DFT results

Within DFT-PBEsol, rhombohedral HgSnCl<sub>6</sub> (space group R-3) (remark: without LO-TO splitting) is found to have a top zone-centre optical mode of 296 cm^-1. Within optPBE-vdW, tetragonal CdAl<sub>2</sub>Te<sub>4</sub> (space group P4/nbm) (remark: without LO-TO splitting) is found to have a top zone-centre optical mode of 332 cm^-1. rhombohedral MgBeZn<sub>2</sub>Se<sub>4</sub> (space group R3m) was studied in PET-OMAD-S (machine-learned potential), where its softest optical mode frequency at q = 0 (negative if unstable) equals 41.95 cm^-1. Within PET-OMat-S+D3(BJ) (machine-learned potential), AgSnSb (space group F-43m) (+1.5% uniaxial strain along [001]) is found to have a softest optical mode frequency at q = 0 (negative if unstable) of 64.49 cm^-1. Rb4TeSeS4 (space group Cm) (keeping the Cs4TeSeS4 lattice) was studied in DFT-PBEsol (remark: without LO-TO splitting), where its top zone-centre optical mode equals 351 cm^-1. rhombohedral Bi<sub>2</sub>SbS (space group R-3m) was studied in DFT (r2SCAN), where its B<sub>0</sub> equals 61 GPa. triclinic Zr<sub>5</sub>Sn<sub>3</sub>O<sub>16</sub> (space group P1) was studied in rigid-ion Morse (force field) (remark: doubtful: the cell isn't fully relaxed), where its modulus of rigidity (Hill average) equals 135.8 GPa, its Young's modulus (Voigt–Reuss–Hill average) equals 346.2 GPa, its highest phonon frequency at q = 0 for the cell used in the calculation equals 893.2 cm^-1, its excess enthalpy over a mechanical mixture of Pbca ZrO<sub>2</sub> and Pbca SnO<sub>2</sub> equals 3.117 meV atom⁻¹, its VRH Poisson's ratio equals 0.274 and its v<sub>L</sub> (polycrystal) equals 8.152 km s⁻¹. Within DFT-PBEsol, tetragonal NbRu<sub>5</sub>Al<sub>4</sub> (space group P4/mmm) is found to have a formation energy per atom of -0.60 eV per atom. tetragonal Mg<sub>2</sub>CuGaTe<sub>4</sub> (space group I-42m) was studied in BEEF-vdW, where its computed band-gap energy equals 0.84 eV. CaNi4O8 (space group R-3m) was studied in hybrid DFT (HSE06), where its magnetic moment per atom equals 0.15 Bohr magnetons per atom. Within DFT-PBEsol, orthorhombic B<sub>3</sub>N<sub>2</sub>P (space group C222) (remark: without LO-TO splitting) is found to have a top zone-centre optical mode of 1092 cm^-1. tetragonal HfCo<sub>3</sub>Zn<sub>2</sub> (space group P4/mmm) (on the lattice of VCo3Zn2) was studied in DFT (LDA), where its density of states within about 0.2 eV of the Fermi energy equals 0.487 states/eV per atom. Within DFT (r2SCAN), monoclinic TiZr<sub>5</sub> (space group C2/m) is found to have a ρ of 6.325 g/cm3, an average nearest-neighbor distance of 3.002 Å, a lattice constant a of 9.624 Å, a lattice parameter b of 5.240 Å, a cell length c of 6.153 Å and a conventional unit-cell parameter β of 121.5 degrees. Within DFT (LDA), β-tin (remark: without LO-TO splitting) is found to have a top zone-centre optical mode of 136 cm^-1. Measurements on Sn (I41/amd) find a highest zone-centre phonon of 125.1 cm⁻¹ (beta-Sn, body-centred tetragonal, 300 K, Raman scattering). Within r2SCAN+rVV10, monoclinic ZrVSe<sub>2</sub>Te<sub>2</sub> (space group P2/m) (on the lattice of ZrHfSe2Te2) (remark: without LO-TO splitting) is found to have a top zone-centre optical mode of 229 cm^-1. Within HSE06+D3, rhombohedral PbBrI (space group R-3m) (at 3 GPa) is found to have a computed minimum direct band gap of 2.593 eV.